Crystal & Symmetry & System & Theory & Result & lab value \\
\hline
WCo2Al & #225 & FM & PBE & energy of formation -0.2 eV per atom & - \\
RuCo5Ni & #8 & [010] axis strained uniaxially by +2.4% & PBE & volume 11 Å³ per atom & - \\
Ca3BiPAs2 & #187 & - & PBEsol & volume 35 Å³ per atom & - \\
Pd2ZnBi & #225 & - & PBEsol & elastic constant C44 9.83 GPa; Poisson's ratio (Hill average) 0.459; longitudinal speed of sound in a polycrystal 3.458 km/s; transverse speed of sound in a polycrystal 0.954 km/s; elastic Debye temperature 125.5 K & - \\
ζ-diniobium pentoxide & - & [100] axis strained uniaxially by -0.5% & SevenNet-0 (machine-learned potential) & volume 13 Å³ per atom & unstrained Nb2O5 (C2/c): volume 11.91 Å³/atom (diffraction) \\
Ca6Bi3Br2Cl & #157 & - & vdW-DF2 & volume 39 Å³ per atom & - \\
TiMnGa2 & #65 & - & r2SCAN & density of states within about 0.2 eV of the Fermi level 0.551 states/eV per atom; spin polarisation near the Fermi level 8.61 %; largest spin moment on one atom 3.195 μB & - \\
rock-salt barium monosulfide & #225 & with the lattice vectors of BaSe & AM05 & calculated smallest direct gap 2.405 eV & unstrained BaS (NaCl type, Fm-3m): smallest direct gap 3.94 eV (single crystal, 2 K, direct gap at X point) \\
Si2CGe & #6 & [001] axis strained uniaxially by +0.8% & GFN1-xTB (tight binding) & volume 17 Å³ per atom & - \\
TaGe2 & I4/mmm & - & PET-OMat-S (machine-learned potential) & lowest optical phonon at the zone centre (negative if imaginary) 144.8 cm⁻¹ & - \\
LuTaO4 (lutetium orthotantalate) & #13 & - & SevenNet-l3i5 (machine-learned potential) & volume 13 Å³ per atom & volume 11.92 Å³/atom (diffraction) \\
MnCo3 & #221 & with the lattice vectors of TiCo3 & SCAN & net moment 2.2 μB per atom & unstrained Co0.75Mn0.25 (alloy, Fm-3m): saturation moment per atom 0.5 μB (magnetisation) \\
Cs2Sn2Cl3Br3 & P4mm & - & LDA & mean electron mass 0.39 electron masses & - \\
TaNbN2 & #25 & biaxially strained by +3% in the (001) plane & PBEsol & longest distance from Ta to its first shell of neighbours 2.263 Å; strain normal to the (001) plane -1.561 % & - \\
CsRbClI & #160 & with the lattice vectors of CsKClI & PBE & lowest optical phonon at the zone centre (negative if imaginary) 52.67 cm⁻¹; mean electronic relative permittivity 2.655; long-wavelength refractive index (mean over directions) 1.630; birefringence (extraordinary less ordinary index) -0.002 & - \\
Cs2SiF6 & Fm-3m & at 5 GPa & PBEsol & mean electron mass 0.48 electron masses & - \\